Simulation summary

| crystal | symmetry | case | theory | volume per atom [Å³/atom] | experiment |
|---|---|---|---|---|---|
| wurtzite BP | - | ε_[11-20] = -1.5%, uniaxial | MACE-MPA-0 (machine-learned potential) | 12 | unstrained BP (F-43m): volume = 11.68 Å³/atom (diffraction) |
| MgZnSe2 | P-4m2 | - | GGA-PBE | 25 | - |